First-principles data

- Cu3PSe3S (Pmn21, orthorhombic): HSE06 theoretical minimum direct band gap 1.46 eV
- PbThB2O6 (R-3, rhombohedral): HSE06 theoretical minimum direct band gap 5.45 eV
- TiAlLaBaO6 (R3m, rhombohedral): r2SCAN theoretical minimum direct band gap 2.89 eV
- NaSO3F·H2O (P21, monoclinic): r2SCAN+rVV10 theoretical minimum direct band gap 6.16 eV
- Cs4RhSbCl12 (P4/mmm): HSE06 theoretical minimum direct band gap 1.17 eV
- AlKGeO4 (P63, hexagonal): HSE06 theoretical minimum direct band gap 5.80 eV
- AsTeI (P3m1, trigonal): HSE06 theoretical minimum direct band gap 1.55 eV
- LaAcAl2O6 (I4/mmm): HSE06 theoretical minimum direct band gap 5.19 eV
- Ac3Cu3Sb4 (actinium copper antimonide) (I-43d, cubic): HSE06 theoretical minimum direct band gap 0.67 eV
- MgBaP2S6 (P21, monoclinic): PBE theoretical minimum direct band gap 2.74 eV
- HfTa3O6 (hafnium tantalum oxide) (R-3, rhombohedral), no spin: PBE theoretical minimum direct band gap 1.29 eV
- tetragonal AuCsCl3 perovskite (I4/mmm, tetragonal): HSEsol theoretical minimum direct band gap 1.58 eV, theoretical fundamental gap including spin–orbit effects 1.50 eV, density 4.84 g/cm3, energy above the lowest-energy combination of other phases -11 meV atom⁻¹
- AgMgF3 (silver magnesium fluoride) (R-3c, rhombohedral): HSE06 theoretical minimum direct band gap 4.68 eV, density 5.15 g/cm3, energy above the lowest-energy combination of other phases -17 meV atom⁻¹
- NaHSe (Cc): r2SCAN theoretical minimum direct band gap 3.17 eV
- Ba5Ti3O11 (barium titanium oxide) (Amm2, orthorhombic): HSE06 theoretical minimum direct band gap 3.86 eV
- Cs4ThO4 (cesium thorium oxide) (C2/m, monoclinic): HSE06 theoretical minimum direct band gap 3.42 eV, theoretical fundamental gap including spin–orbit effects 3.00 eV
- rock-salt SrO (Fm-3m): HSEsol theoretical minimum direct band gap 4.75 eV, density 5.18 g/cm3, energy above the lowest-energy combination of other phases -803 meV atom⁻¹ [lab value: smallest direct gap 5.79 eV (at X, at an unstated temperature, by optical measurements, on a single crystal), density 4.99 g/cm³ (rock salt, 300 K, X-ray density)]
- Li2SnSe2 (lithium tin selenide) (P-3m1, trigonal): HSEsol theoretical minimum direct band gap 1.49 eV, density 4.48 g/cm3, energy above the lowest-energy combination of other phases 65 meV atom⁻¹
- ilmenite-type MnNiO3 (R-3, rhombohedral): r2SCAN+U theoretical minimum direct band gap 2.44 eV [lab value: MnNiO3 (rhombohedral, R-3): band gap 2.2 eV (nanostructure, UV-visible absorption)]
- V2Na2OS2 (I4/mmm, tetragonal): r2SCAN+rVV10 theoretical minimum direct band gap 1.11 eV
- Tl2PtS2 (thallium platinum sulfide) (Pbam, orthorhombic): r2SCAN theoretical minimum direct band gap 0.86 eV
- AlLiSiI3Br5 (P213, cubic): HSE06 theoretical minimum direct band gap 4.07 eV
- ordered HfSe1.5S0.5 (P-3m1, trigonal): HSE06 theoretical minimum direct band gap 1.36 eV [lab value: HfSe1.5S0.5 (alloy, P-3m1): band gap 1.35 eV (300 K, optical absorption edge)]
- Tl2RbSbF6 (Cm, monoclinic): HSE06 theoretical minimum direct band gap 4.72 eV